DFT results

Experimentally, TiFe6Ge6 (P6/mmm) has a volume of 13.37 Å³/atom (diffraction). We ran MACE-MPA-0 (machine-learned potential) on TiFe6Ge6 (space group #71) and found that its atomic volume is 13.5 A^3/atom. When LiNbPt2 (space group #123) is calculated with TM, the atomic volume is 14.1 A^3/atom.